{"formula": "rhombohedral Ge1 Sb2 Te4", "sg": "R3m", "xc": "MACE-MPA-0 (machine-learned potential)", "remark": "doubtful: it includes the strain energy of another functional's geometry", "total energy with respect to the R-3m structure [meV atom⁻¹]": -115.7}
{"formula": "rhombohedral C1 N4 Zr5", "sg": "R-3m", "xc": "RPBE", "electronic density of states near the Fermi level (within about 0.2 eV) [states/eV per atom]": 0.337}
{"formula": "BaPbSn2O6", "sg": "P4/mmm", "xc": "HSE06@PBE", "theoretical minimum direct energy gap [eV]": 3.594}
{"formula": "trigonal Mo1 S1 Se3 W1", "sg": "P3m1", "case": "applied [1-100]–[11-20] shear of +3%", "xc": "GFN1-xTB (tight binding)", "theoretical band gap E_g [eV]": 1.24}
{"formula": "tetragonal As3 Ba2 P1 Pd4", "sg": "P4mm", "xc": "PET-OMat-S (machine-learned potential)", "C44 [GPa]": 21.73}
{"formula": "SrAgSH", "sg": "P4/nmm", "xc": "LAK", "remark": "doubtful", "harmonic average of the effective mass of holes over crystal directions [m_0]": 1.180}
{"formula": "orthorhombic Hf1 Mo1 O5", "sg": "Pmn2_1", "case": "pressure: 2 GPa", "xc": "PET-OMAD-S (machine-learned potential)", "average volume per atom [Å³/atom]": 13.9}
{"formula": "Sr3Zr2NbO9", "sg": "P-3m1", "case": "+1.5% uniaxial strain along [11-20]", "xc": "GGA-PBE", "remark": "doubtful", "electronic density of states near the Fermi level (within about 0.4 eV) [states/eV per atom]": 0.200}
{"formula": "delta-TiH2", "sg": "Fm-3m", "xc": "GGA-PBE", "average volume per atom [Å³/atom]": 7.2, "expt.": "volume 7.42 Å³/atom (diffraction)"}
{"formula": "tetragonal C1 N1 Ti1 V1", "sg": "P4/mmm", "xc": "PET-OMAD-S (machine-learned potential)", "remark": "without LO-TO splitting", "top zone-centre optical mode [cm-1]": 644}
{"formula": "cubic Al4 As1 Sb3", "sg": "P-43m", "xc": "GGA-PBE", "formation enthalpy [eV per atom]": -0.22}
{"formula": "orthorhombic O4 Si1 Ti1", "sg": "Cmmm", "case": "+4.5% uniaxial strain parallel to [001]", "xc": "DFT-LDA", "theoretical minimum direct energy gap [eV]": 0.992}